With SCAN, we obtain for the barium strontium ruthenium oxide BaSr$_2$Ru$_3$O$_9$ (P4/mmm) a total magnetic moment per atom of 0.4 μ_B/atom.
Measurements on Pt3Cr (Pm-3m) find a saturation moment per atom of 0.545 μB (Cu3Au type, 0 K, ordered state). With optB88-vdW, we obtain for L12 Pt$_3$Cr (Pm$\bar{3}$m) a total magnetic moment per atom of 0.7 μ_B/atom.
With LDA, we obtain for gamma′-Co$_3$Ti a total magnetic moment per atom of 0.0 μ_B/atom.
Calculations on CrHf$_4$CN$_4$ (R3m) with r2SCAN yield a total magnetic moment per atom of 0.2 μ_B/atom.
Calculations on a sheet of FeI2 (-2.4% biaxial strain in its plane) with RPBE yield a total magnetic moment per atom of 1.3 μ_B/atom.
Calculations on the barium yttrium manganese oxide BaY$_2$MnO$_5$ (I4/mcm) with r2SCAN yield a total magnetic moment per atom of 0.0 μ_B/atom.
Calculations on the sodium manganese zinc fluoride Na$_2$MnZnF$_6$ (P4/mmm) with PBE+U yield a total magnetic moment per atom of 0.0 μ_B/atom.
With PBEsol, we obtain for spinel V$_2$CuS$_4$ a total magnetic moment per atom of 0.4 μ_B/atom.
Calculations on Sr5V4O15 (P-3m1) with r2SCAN yield a total magnetic moment per atom of 0.0 μ_B/atom.
Calculations on Fe5Co3 (Im-3m) with WC yield a total magnetic moment per atom of 2.3 μ_B/atom.
Calculations on Na2Mn3Te3O16 (C2) with PBE+U yield a total magnetic moment per atom of 0.4 μ_B/atom.
Calculations on the magnesium cobalt oxide MgCoO$_2$ (R$\bar{3}$m) (at 2 GPa) with r2SCAN yield a total magnetic moment per atom of 0.8 μ_B/atom.
Calculations on Fe$_2$Co$_3$Ni$_3$ intermetallic (P$\bar{4}$m2) with RPBE yield a total magnetic moment per atom of 1.5 μ_B/atom.
With LDA, we obtain for PbMnI4 (R-3m) (-0.5% biaxial strain in the (0001) plane) a total magnetic moment per atom of 0.8 μ_B/atom.
With PBEsol, we obtain for WTi3O8 (C222) (+1.5% biaxial strain in the (010) plane) a total magnetic moment per atom of 0.1 μ_B/atom.
Calculations on double perovskite MoNiBa$_2$O$_6$ with PBE (remark: not the ground state) yield a total magnetic moment per atom of 0.2 μ_B/atom.
With PBEsol, we obtain for WNiAl$_2$ intermetallic (Fm$\bar{3}$m) (on the lattice of NbNiAl2) a total magnetic moment per atom of 0.0 μ_B/atom.
With PBEsol, we obtain for CoCu intermetallic (P$\bar{6}$m2) a total magnetic moment per atom of 0.8 μ_B/atom.
With SCAN, we obtain for MnFeNi intermetallic (Cm) a total magnetic moment per atom of 0.0 μ_B/atom.
Calculations on the titanium aluminum oxide TiAl$_3$O$_6$ (R3) with vdW-DF-cx yield a total magnetic moment per atom of 0.1 μ_B/atom.
With HSEsol, we obtain for σ-Ni$_2$P$_2$O$_7$ (+2% biaxial strain in the (001) plane) (remark: not the ground state) a total magnetic moment per atom of 0.4 μ_B/atom.
Experimentally, Sc0.5Nb0.5Fe2 (alloy, P63/mmc) has a saturation moment per atom of 0.1433 μB (4 K, magnetometry). Calculations on ScNbFe$_4$ intermetallic (F$\bar{4}$3m) with PBE yield a total magnetic moment per atom of 1.0 μ_B/atom.
Calculations on Mn$_3$Ni$_6$InGa$_2$ intermetallic (P$\bar{3}$m1) (+2.4% biaxial strain in the (0001) plane) with PBEsol yield a total magnetic moment per atom of 1.0 μ_B/atom.
With PBE, we obtain for B2 AuTi (Pm$\bar{3}$m) (remark: doubtful) a total magnetic moment per atom of 0.5 μ_B/atom.